MACE-MPA-0 (machine-learned potential) predicts that InGa6P7 (R3m) (+2% biaxial strain in the (0001) plane) (remark: without LO-TO splitting) has a top optical phonon of 358 cm-1.

HSE06 gives Ru4NbSc (F-43m) (on the lattice of ScNbCo4) (remark: without LO-TO splitting) a top optical phonon of 469 cm-1.

PBEsol predicts that Ba2Zn2OSe2F2 (I4/mmm) (remark: without LO-TO splitting) has a top optical phonon of 341 cm-1.

PBEsol gives ZnPdLaGe2 (I-4m2) (-1% biaxial strain in the (110) plane) (remark: without LO-TO splitting) a top optical phonon of 247 cm-1.

WC gives Hg4MgSe4Te (I-4m2) (remark: without LO-TO splitting) a top optical phonon of 279 cm-1.

r²SCAN gives Y4P3Sb (Cmmm) (on the lattice of Y4As3Sb) (remark: without LO-TO splitting) a top optical phonon of 276 cm-1.

rVV10 gives SnTiCu2O6 (Pmm2) (remark: not the ground state; without LO-TO splitting) a top optical phonon of 709 cm-1.

r²SCAN gives spinel Sn3N4 (Fd-3m) (remark: without LO-TO splitting) a top optical phonon of 740 cm-1.

In experiments on SnS2 (P-3m1), the highest zone-centre phonon is 339 cm⁻¹ (single crystal, room-temperature far-infrared reflectivity). rev-vdW-DF2 gives 2H-SnS2 (P-3m1) (remark: without LO-TO splitting) a top optical phonon of 328 cm-1.

PBEsol gives Sr2SiO4 (Fddd) (remark: without LO-TO splitting) a top optical phonon of 881 cm-1.

PBEsol predicts that PbCoFe2 (F-43m) (remark: without LO-TO splitting) has a top optical phonon of 220 cm-1.

PET-OMat-S+D3(BJ) (machine-learned potential) gives AlNaSi (P63/mmc) (remark: without LO-TO splitting) a top optical phonon of 468 cm-1.

PBEsol gives In2Sr2O5 (C2/m) (remark: without LO-TO splitting) a top optical phonon of 566 cm-1.

r²SCAN gives Hg2SSe (I-42d) (remark: without LO-TO splitting) a top optical phonon of 259 cm-1.

SevenNet-l3i5 (machine-learned potential) gives BiAgOTe (P4/nmm) (remark: doubtful: the differences between the cells may be largely numerical noise or rounding; without LO-TO splitting) a top optical phonon of 354 cm-1.

PBEsol predicts that RuMn2Si (F-43m) (remark: doubtful; without LO-TO splitting) has a top optical phonon of 332 cm-1.

SevenNet-0+D3(BJ) (machine-learned potential) gives SrGeSn2O6 (Imm2) (remark: without LO-TO splitting) a top optical phonon of 732 cm-1.

PBEsol gives GaB3Sb2As2 (Cm) (remark: without LO-TO splitting) a top optical phonon of 624 cm-1.

r²SCAN predicts that ZrAuPO5 (C2/c) (remark: without LO-TO splitting) has a top optical phonon of 1080 cm-1.

PBEsol gives TlGeSbCl6 (P312) (on the lattice of TlGeSbBr6) (remark: without LO-TO splitting) a top optical phonon of 229 cm-1.

r²SCAN gives YLaK2O4 (P2/m) (+1.12% shear strain between [010] and [001]) (remark: without LO-TO splitting) a top optical phonon of 487 cm-1.

r²SCAN+D3(BJ)-ATM predicts that TiZnLu2O6 (R-3) (remark: without LO-TO splitting) has a top optical phonon of 725 cm-1.

r²SCAN predicts that Cu4Ni (I4/m) (remark: without LO-TO splitting) has a top optical phonon of 246 cm-1.

PBEsol predicts that ZnPtY2 (Amm2) (remark: without LO-TO splitting) has a top optical phonon of 192 cm-1.